Computed values

According to the study of doping limits (r2SCAN, against HSE06's band edges), Cu2SiO3 (P212121) has a n-type doping limit below the conduction-band bottom of 0.997 eV and a p-type doping limit above the valence-band top of -0.88 eV.

At the the study of a defect (r2SCAN, along one configuration coordinate) level, a copper atom occupying a magnesium lattice site in MgHgSi2As4 (I-4) shows a width of the defect's emission band at half its height, at 300 K of 0.17 eV.

According to DFT-HSE06, B20 rhodium silicide has a calculated band gap of 0.00 eV.

At the RPBE level, the (010) face of LaSn2 (Cmmm) shows an adsorption energy of H by RPBE of 0.34 eV, an adsorption energy of OH by RPBE of -0.86 eV and an adsorption energy of H less that of OH by RPBE of 1.19 eV.

At the DFT-r2SCAN level, the (011) face of SrPdCu (Imma) shows a work function of 2.67 eV.

According to r2SCAN+rVV10, TiCu3 (Fm-3m) has a net magnetic moment of 0.00 μB per atom.

At the r2SCANh level, Sc6MoO12 (R-3) shows a volume of 11.2 Å³ per atom.

According to DFT-r2SCAN, the (301) face of ordered Mg0.8Zn0.2Se (P21) has a surface energy of 0.48 J/m².

At the DFT (LDA) level, the (11-21) face of Hf6C (P-31m) shows a surface energy of 2.15 J/m².

According to DFT-r2SCAN, CaNdTe2 (P4/nmm) has a mean surface energy of the equilibrium shape of 0.37 J/m², a share of the equilibrium shape on its main form of face of 64 %, a flatness of the equilibrium shape of 1.134, an elongation of the equilibrium shape of 1, a sphericity of the equilibrium shape of 0.80 and a formation energy of a 5 nm particle of -1.691 eV per atom.

At the DFT-r2SCAN level, ZrNbGa6 (P4/mmm) shows a density of 7.63 g/cm³, an energy above competing phases of 4 meV/atom, a cohesive energy of 4.07 eV/atom and a states at Fermi level of 0.17 per eV per atom.

According to DFT-HSE06, La4PtSi5O18 (P1) has a calculated band gap of 2.58 eV.

At the DFT-r2SCAN level, the (20-21) surface of D024 TiPd3 (P63/mmc) shows a surface energy of 1.99 J/m².

At the the study of a defect (r2SCAN, against HSE06's band edges) level, a thallium atom occupying a germanium lattice site in ordered Ge0.1875Si0.8125 (P1) shows a defect's formation energy in mid-gap, under the growth that favours it of 1.80 eV.

According to DFT-r2SCAN, NiPdGe2 (Pmc21) has a spin polarisation of the current, negative for the minority spin of 0.00 %, a lowest plasma frequency of any direction of 4.18 eV, a highest plasma frequency of any direction of 5.20 eV, a resistivity times mean free path of 15.2 10⁻¹⁶ Ω m², a resistivity times mean free path, along the best axis of 12.6 10⁻¹⁶ Ω m² and a resistivity times mean free path, along the worst axis of 20.8 10⁻¹⁶ Ω m².

According to DFT-r2SCAN, monoclinic Co4Al13 (C2/m) has a volume of 14.0 Å³ per atom. Experimentally, Co4Al13 (Pmn21) has a volume of 14.27 Å³/atom (diffraction).

At the DFT-r2SCAN level, HfTi2C (Cmmm) shows a bulk modulus of 140 GPa.

At the DFT-r2SCAN level, the (111) face of Nb2B (I4/mcm) shows a surface energy of 3.04 J/m².

At the r2SCAN+rVV10 level, Ti7VN8 (Fm-3m) shows a volume of 9.4 Å³ per atom.

At the DFT-r2SCAN level, Cr3GaN (P-4m2) shows a largest atomic moment of 2.43 μB, a magnetisation of 0.00 T, a size of the spin polarisation at Fermi level of 0.00 % and a lead of parallel spins over the best other order of -236 meV per magnetic atom.

At the DFT-r2SCAN level, V4GaAlN2 (P-6m2) shows a volume of 11.6 Å³ per atom.

At the DFT-r2SCAN level, Mo5Ge3C (P63/mcm) shows a density of 9.34 g/cm³, an energy above competing phases of 78 meV/atom, a cohesive energy of 5.34 eV/atom and a states at Fermi level of 0.65 per eV per atom.

According to DFT-PBEsol, the (112) surface of CoSi4 (I4/mmm) (no spin) has a work function of 4.75 eV.

According to DFT-r2SCAN, TbCl2F (C2/c) has a mean electron effective mass of 1.83 electron masses.